V2WO8 [Cmm2] (+1% biaxial strain in the (001) plane) was studied in MACE-MPA-0 (machine-learned potential), where its mean atomic volume equals 13.5 Å^3/atom. Within r²SCAN, Y2ScAlN4 [Cmmm] is found to have a mean atomic volume of 12.7 Å^3/atom. HfZnGa2 [P4/mmm] was studied in HSE, where its mean atomic volume equals 16.4 Å^3/atom. CoIn2Si2 [C2/m] was studied in GGA-PBEsol, where its mean atomic volume equals 17.0 Å^3/atom. Within SevenNet-l3i5 (machine-learned potential), Ta4NbMo5 [P4/mmm] is found to have a mean atomic volume of 17.0 Å^3/atom. InSn3 [I-42d] was studied in rVV10, where its mean atomic volume equals 29.4 Å^3/atom. Within GGA-PBEsol, BaZrN2 [R-3m] is found to have a mean atomic volume of 15.6 Å^3/atom. LiMoPO [Pmma] was studied in PET-OMat-S (machine-learned potential), where its mean atomic volume equals 15.0 Å^3/atom. Within r²SCAN, NiRu3Co2 [Amm2] is found to have a mean atomic volume of 12.3 Å^3/atom. Sr3RuO6 [C2/m] (-1.5% uniaxial strain along [100]) was studied in r²SCAN, where its mean atomic volume equals 14.6 Å^3/atom. UAuCu4 [F-43m] (+2.4% strain applied along the [001] axis) was studied in MACE-MPA-0 (machine-learned potential) (remark: not the ground state), where its mean atomic volume equals 15.4 Å^3/atom. Ag2Li2TiS4 [I-42m] (+1% strain applied along the [001] axis) was studied in r²SCAN, where its mean atomic volume equals 21.1 Å^3/atom. Y2CoIr2Ni [C2/m] was studied in HSE, where its mean atomic volume equals 16.2 Å^3/atom. Within HSE, KAgO2 [Cmcm] is found to have a mean atomic volume of 19.3 Å^3/atom. Within PET-OMAD-S (machine-learned potential), chalcopyrite CuInS2 [I-42d] is found to have a mean atomic volume of 20.8 Å^3/atom. As measured, CuInS2 (I-42d) has a volume of 21.20 Å³/atom (diffraction). NbMo11 [Immm] was studied in r²SCAN, where its mean atomic volume equals 15.9 Å^3/atom.